We ran hybrid DFT (HSE06) on Ga$_{2}$PdIr$_{2}$FeTi$_{2}$ [No. 115] and found that its computed E$_{g}$ is 0.00 eV.
We ran DFT (r2SCAN) on the (10$\bar{1}$0) face of AuTi$_{6}$As$_{2}$ [No. 189] (12.1 Å thick) and found that its DOS within ~0.2 eV of E$_{F}$ is 1.127 states/eV per atom.
When an Y substitutional on Zr in CuNiZrSi$_{2}$ [No. 119] (on 1 of 5 sublattice sites) is calculated with DFT (r2SCAN), the ΔE$_{sub}$ is -0.11 eV.
We ran BEEF-vdW on the (110) face of Zn$_{4}$Ca$_{5}$Ge [No. 123] (10.1 Å thick) and found that its DOS within ~0.2 eV of E$_{F}$ is 0.775 states/eV per atom.
We ran hybrid DFT (HSE06) on neutral Pd on the Zn site in ZnAuPd$_{2}$ [No. 123] (32-atom cell, μ$_{i}$ = μ$_{i}$(pure element)) (remark: doubtful: it includes the strain energy of another functional's geometry) and found that its formation energy is 1.44 eV.
When a Co substitutional on Cu (8-fold site) in FeCuSb [No. 160] (on 1 of 8 sublattice sites) is calculated with hybrid DFT (HSE06), the DOS within ~0.4 eV of E$_{F}$ is 0.306 states/eV per atom, the degree of spin polarisation around E$_{F}$ is -12.94 % and the highest spin magnetic moment among all atomic sites is 3.168 μ_B.
When the (11-20) surface of Rb2AgRhCl6 [P-3m1] (10.4 Å film) is calculated with HISS (remark: doubtful: it includes the strain energy of another functional's geometry), the surface energy is 0.15 J m⁻².
When a neutral vacancy on the Pt sublattice (site 1 of 5) in In$_{3}$Pt$_{12}$Fe [No. 123] (supercell size: 32 atoms) is calculated with DFT (r2SCAN), the average outward displacement of the defect's nearest neighbors is -0.062 angstrom and the largest atomic shift in the host crystal is 0.097 angstrom.
When a (001) slab of GaInZn (ca. 12 Å thick, in the ordered crystal's own setting, outermost Ga sites occupied by Pb) is calculated with hybrid DFT (HSE06), the vacuum work function is 3.88 eV.
Measurements on undoped SrTiP2O8 (phase not stated) find an optical gap of 3.6 eV (UV absorption edge, UV-Vis absorption). When Si substituting for P in SrTiP2O8 [C2/c] (1 in 8) is calculated with DFT (r2SCAN) (remark: doubtful: the cell isn't fully relaxed), the computed widest band gap in the vicinity of the Fermi level is 2.617 eV and the computed occupied-unoccupied gap is 0.519 eV.
We ran r²SCAN+SOC on the (11$\bar{2}$0) face of Au$_{2}$MgCa [No. 166] (4.7 Å thick) (remark: doubtful: it includes the strain energy of another functional's geometry) and found that its surface energy is 0.86 J m⁻².
We ran DFT (PBEsol) on LiCsS [No. 11] (remark: doubtful: it relaxed to a cell whose proportions differ from the given one's by over 8%) and found that its computed E$_{g}$ is 2.15 eV.
We ran DFT (PBEsol) on a neutral Zr-on-Fe antisite in Zr2FeAl3 [R-3m] (24-atom cell) and found that its DOS within ~0.4 eV of E$_{F}$ is 0.912 states/eV per atom and its highest spin magnetic moment among all atomic sites is 1.373 μ_B.
When Zn$_{3}$MgS$_{2}$Se$_{2}$ [No. 160] is calculated with DFT (r2SCAN), the cell parameter a is 3.945 angstrom and the cell length c is 38.95 angstrom.
We ran DFT (PBEsol) on the (100) face of CuNa$_{2}$CsS$_{2}$ [No. 139] (7.4 Å thick) (remark: doubtful: the cells may differ in a second way, such as a distortion that only some of them made, so their differences needn't come from the stated change) and found that its CBM depth below vacuum is 2.21 eV.
Experimentally, BiBaBS4 (C2/m) has a band gap of 2.34 eV (experimental value quoted from Geng et al.). We ran hybrid DFT (HSE06) on BiBaBS$_{4}$ [No. 2] and found that its computed widest band gap in the vicinity of the Fermi level is 2.912 eV and its computed occupied-unoccupied gap is 2.912 eV.
We ran DFT (r2SCAN) on the (10$\bar{1}$0) face of Au$_{5}$Y$_{3}$ [No. 189] (18.9 Å thick) and found that its average nearest-neighbor distance is 2.899 angstrom, its geometric slab thickness excluding atomic radii is 17.36 angstrom and its shortest interatomic distance is 2.810 angstrom.
We ran hybrid DFT (HSE06) on the (10$\bar{1}$0) face of In$_{4}$ScY$_{2}$La [No. 166] (7.6 Å thick) and found that its vacuum work function is 3.23 eV.
When a sheet of CaTlSCl [R3m] (1 layer) is calculated with rev-vdW-DF2, the average nearest-neighbor distance is 2.809 angstrom, the distance between the outermost atomic planes is 4.807 angstrom and the cell parameter a is 4.044 angstrom.
When U3Sb4 (I-43d) is measured, the ordered moment is 1.72 μB (Th3P4 type, for U, U1-4 sites, net moment along [001]). We ran DFT (PBEsol) on Th3P4-type U$_{3}$Sb$_{4}$ and found that its highest spin magnetic moment among all atomic sites is 1.854 μ_B.
We ran DFT (PBEsol) on Pd$_{6}$Ba$_{2}$BAs [No. 166] and found that its DOS within ~0.4 eV of E$_{F}$ is 0.506 states/eV per atom.
When Cd substituting for In in La3Rh2In3 [P31m] (1 in 9) is calculated with DFT (r2SCAN), the ΔE$_{sub}$ is 0.36 eV.
When a Mn substitutional on Ge in monoclinic In$_{2}$Ge$_{2}$O$_{7}$ (on 1 of 6 sublattice sites) is calculated with mTASK, the total magnetization of the cell is 3 μ_B and the highest spin magnetic moment among all atomic sites is 2.980 μ_B.
When Os$_{2}$W$_{5}$CrS$_{8}$ [No. 1] is calculated with r²SCAN+rVV10 (remark: doubtful: it includes the strain energy of another functional's geometry), the formation energy from the elements is -0.30 eV atom⁻¹.